Simulation summary

DFT-PBE run on F10FeGa2Mn (C2/m), (001) biaxial strain, ε = +1.5% (remark: doubtful) finished: energy difference ΔE with respect to the unstrained lattice = 2.188 meV per atom
HSE06@PBE run on WMoS2Se2 (P-6m2), -0.5% biaxial strain in the (0001) plane finished: calculated band gap = 1.27 eV; vs experimental value: WMoS2Se2 (alloy, P63/mmc): optical gap 1.74 eV (nanostructure, UV-Vis absorbance)
GLLB-SC run on GeO8Si2Zr (P3), external pressure of 4 GPa (remark: doubtful) finished: m_h* (harmonic average over directions) = 3.747 m_0
DFT-PBEsol run on Al7Cu (C2/m), external pressure of 3 GPa finished: lattice parameter along the a axis = 9.595 Å, lattice parameter b = 5.559 Å, c-axis length = 4.762 Å, volumetric mass density = 3.498 g/cm^3, mean distance to the closest neighbouring atom = 2.725 Å
DFT-r2SCAN run on TaVNbCN2 (Amm2) finished: lattice parameter along the a axis = 5.649 Å, lattice parameter b = 9.026 Å, c-axis length = 5.117 Å, volumetric mass density = 9.288 g/cm^3, mean distance to the closest neighbouring atom = 2.069 Å, distance from tantalum to the closest atom in its first coordination shell = 2.156 Å
DFT-PBEsol run on β-tridymite SiO2 (P63/mmc), +2.4% uniaxial strain along [11-20] finished: CBM effective mass = 0.57 m_0; vs experimental value: SiO2 (amorphous): electron mass 0.5 m_e (film, tunnelling effective mass, thermally grown thin oxide, Fowler-Nordheim tunnelling)
DFT (LDA) run on rock-salt ScS (Fm-3m) finished: C44 = 36.35 GPa, ν_VRH = 0.276, polycrystalline longitudinal elastic wave velocity v_l = 7.264 km s⁻¹, transverse acoustic velocity v_T in polycrystalline form = 4.041 km s⁻¹, Debye temperature Θ_D from the average sound velocity = 524.6 K
DFT-PBE run on GePb3Sn2 (Imm2), [100]–[010] shear strain: +4.5% finished: electronic density of states near the Fermi level (within about 0.2 eV) = 0.257 states/eV per atom, energy difference ΔE with respect to the unstrained lattice = 2.158 meV per atom, shearing stress (τ) = 0.398 GPa
optB88-vdW run on ordered Hf0.25Zr0.75N (Cmmm), [100]–[001] shear strain: +2.25% finished: electronic density of states near the Fermi level (within about 0.2 eV) = 0.335 states/eV per atom
DFT (LDA) run on cupric oxide (P4_2/mmc), (001) biaxial strain, ε = +1.5% finished: strain component in the direction normal to (001) = -1.163 %
DFT-PBE run on alpha-Ta2C (P-3m1), -1% biaxial strain in the (0001) plane finished: electronic density of states near the Fermi level (within about 0.2 eV) = 0.232 states/eV per atom, energy difference ΔE with respect to the unstrained lattice = 4.950 meV per atom, mean in-plane stress (negative in compression) = -5.701 GPa
DFT-PBEsol run on Al3As2Sb (P3m1), +3% shear strain between [11-20] and [1-100] finished: calculated min. direct gap = 0.506 eV
DFT-r2SCAN run on Ca3IrNiO7 (I4mm) finished: maximum site-projected spin moment = 0.990 Bohr magnetons
GW (G₀W₀@LDA) run on barium sulfide (P6_3/mmc), initially NiAs-type finished: calculated min. direct gap = 3.832 eV; vs experimental value: BaS (NaCl type, Fm-3m): smallest direct gap 3.94 eV (single crystal, 2 K, direct gap at X point)
EAM (force field) run on Co3Cu2Pt3 (R3m) finished: average volume per atom = 12.8 A^3/atom
MACE-MPA-0 (machine-learned potential) run on SnSi3O8 (C2), +3% biaxial strain in the (001) plane finished: mean in-plane stress (negative in compression) = 2.474 GPa